Computed values

Q: What does r2SCAN give for beta-TaON (space group P21/c)?
A: The density is 10.95 g/cm³, the energy above competing phases is -53 meV/atom and the cohesive energy is 7.37 eV/atom.

Q: What does PBE give for tripotassium vanadate (space group I-42m) (no spin)?
A: The formation energy is -2.1 eV per atom.

Q: What does HSE06 give for magnesium orthotellurate (space group R-3)?
A: The computed least direct gap is 5.34 eV.

Task: estimate the PBE force theorem result for MnCo2Zn2 intermetallic (space group P41212) (transition: Curie).
Answer: Curie-Weiss temperature by the force theorem 597 K, magnon bandwidth by the force theorem 707 meV and spin-wave stiffness by the force theorem 165 meV Å²

Task: estimate the r2SCAN result for the nickel scandium telluride Ni2Sc9Te8 (space group P-3m1).
Answer: net magnetic moment 0.0 μB per atom

Q: What does r²SCAN+rVV10 give for rubidium hydroxide (space group P4mm)?
A: The density is 3.85 g/cm³, the energy above competing phases is 46 meV/atom and the cohesive energy is 3.41 eV/atom.
Experiment gives RbOH (P21/m) a density of 3.203 g/cm³ (284 K).

Task: estimate the r2SCAN result for F2 O2 Rb2 Sn1 (space group I4/mmm).
Answer: density 5.07 g/cm³, energy above competing phases 76 meV/atom and cohesive energy 4.11 eV/atom

Q: What does PBE give for the lanthanum copper silicide LaCuSi (space group P63/mmc)?
A: The volume is 22 Å³ per atom.
As measured, LaCuSi (P63/mmc) has a volume of 21.41 Å³/atom (diffraction).

Task: estimate the r²SCAN+rVV10 result for Be3Mn4As2Te4 (space group P-4m2).
Answer: volume 22 Å³ per atom

Q: What does r2SCAN give for the lutetium gold nitride Lu3AuN (space group Pm-3m)?
A: The formation energy is -1.1 eV per atom.

Task: estimate the HSE06 result for Ru1 Se1 Te1 (space group Pca21).
Answer: computed least direct gap 1.31 eV

Task: estimate the r²SCAN+U result for Li5V3Te7O30 (space group P1) (remark: the magnetic order is undecided).
Answer: largest atomic moment 0.78 μB, magnetisation 0.00 T and lead of parallel spins over the best other order 0.0 meV per magnetic atom

Task: estimate the r2SCAN result for GeSi2O6 (space group I-42m).
Answer: computed least direct gap 5.86 eV

Q: What does r²SCAN+U+rVV10 give for vanadium(IV) chloride (space group P2/c) (remark: the magnetic order is undecided)?
A: The net magnetic moment is 0.2 μB per atom.

Task: estimate the r²SCAN+rVV10 result for FeSi-type osmium monosilicide.
Answer: volume 13 Å³ per atom
Experiment gives it a volume of 13.22 Å³/atom (diffraction).

Q: What does r²SCAN+rVV10 give for Y2ZnO2Cl4 (space group P-4m2)?
A: The formation energy is -2.8 eV per atom.